crystal; space group; case; theory; remark; result
Mg5TeS4; I4/mmm; -; HSE; -; calculated E_gap 2.39 eV
GaSe2; Fdd2; -; r²SCAN; -; formation enthalpy -0.41 eV/atom
Ca2RhZn6; R-3m; -; r²SCAN; -; mean atomic volume 17.7 Å³ per atom
MgZnTeSe; R3m; neutral Se vacancy; r²SCAN+rVV10; -; net moment change per monovacancy (ΔM_vac) 0.00 Bohr magnetons
Ba2Mg3F10; C2/m; -; r²SCAN+U, scaled to measurement; -; r²SCAN+U emission energy Eem of Mn²⁺ 1.94 eV
SrBiVO5; P-1; -; r²SCAN+rVV10; -; magnetic moment per atom 0.00 μB/atom
ordered Sn0.5Si0.5Se; Pmc21; -; optB86b-vdW; -; calculated E_gap 0.37 eV
IrS4; P21/c; -; r²SCAN; -; "ρ 5.31 g/cm^3; ΔE vs. competing phases 54 meV/atom; cohesion energy 4.03 eV/atom; DOS at EF 0.45 per eV per atom"
Sr6N3Cl2F; P-3m1; gap: HSE06, wavelength: 589, thickness: 500; r²SCAN with independent particles and HSE06's gap, at long wavelengths; -; "long-wavelength refractive index (IPA) 2.05; long-wavelength birefringence in the independent-particle approximation 0.008"
BiK3O3; I-43m; -; r²SCAN; -; formation enthalpy -1.52 eV/atom
FeCuGa; P4/nmm; (110) surface; r²SCAN; -; surface energy σ 1.31 J/m^2
GeTiZn2; P4/mmm; -; r²SCAN; -; "G 70 GPa; tensile modulus 175 GPa"
MnMoV4; P4/mmm; (103) facet; r²SCAN; -; surface energy σ 2.56 J/m^2
Ca3Co2Sn7; Cmmm; -; r²SCAN; -; "ρ 6.17 g/cm^3; ΔE vs. competing phases 80 meV/atom; cohesion energy 3.54 eV/atom; DOS at EF 0.60 per eV per atom"
TmBi; Fm-3m; -; r²SCAN; -; mean atomic volume 30.2 Å³ per atom
N3PZn2; Cmc21; -; a hybrid's calculation of manganese's light (HSE06 ΔSCF on r²SCAN+U's structure, scaled to measurement); -; Mn²⁺ emission energy 1.878 eV
Zr4Co2In5; P2/m; (10-1) surface; RPBE; -; RPBE adsorption energy of N -0.64 eV
AlAuTi; P63/mmc; -; r²SCAN; -; K0 137 GPa
Ag2SiTe3; Cc; -; r²SCAN+rVV10; -; mean atomic volume 28.1 Å³ per atom
AlCo4Mn3; Im-3m; -; r²SCAN; -; magnetic moment per atom 1.51 μB/atom
Hf2Si2Ti; P4/mbm; (201) facet; r²SCAN; on (201), next to Hf and Ti; r2SCAN energy of H2O fragments coadsorbed on neighboring sites -3.60 eV
GeO4Ti; I41md; -; r²SCAN+rVV10; -; mean atomic volume 9.8 Å³ per atom
pyrophyllite dehydroxylate (Al2O11Si4); -; -; r²SCAN+rVV10; -; K0 57 GPa
Ti3InO; Cmcm; (130) surface; r²SCAN; -; adsorption energy E_ads of H at the r2SCAN level -1.054 eV
HfVIr; Imma; (031) surface; r²SCAN; -; work function Φ 3.96 eV
CeMgSn; Pnma; -; GGA-PBEsol; -; mean atomic volume 26.1 Å³ per atom
Au5MgSr; I-4m2; (110) facet; r²SCAN; -; "DFT-r2SCAN COOH adsorption energy -1.23 eV; DFT-r2SCAN HCOO adsorption energy -2.41 eV; adsorption energy of COOH relative to that of HCOO at the r²SCAN level 1.178 eV"
TaW7; P4/mmm; -; r²SCAN; -; K0 305 GPa
LaSnBi; P4/nmm; -; r²SCAN+rVV10; -; formation enthalpy -0.74 eV/atom
CuIn8(PF6)7F6; P1; (01-1) surface; r²SCAN; -; surface energy σ 0.12 J/m^2
gallium orthotantalate; C2/m; -; r²SCAN; -; "separation between the STH level and the top of the valence band 2.07 eV; self-trapped hole (STH) binding energy 0.723 eV"
InS2Sc; P63/mmc; -; HSE; -; "calculated smallest direct gap 2.21 eV; calculated band gap with SOC 0.90 eV"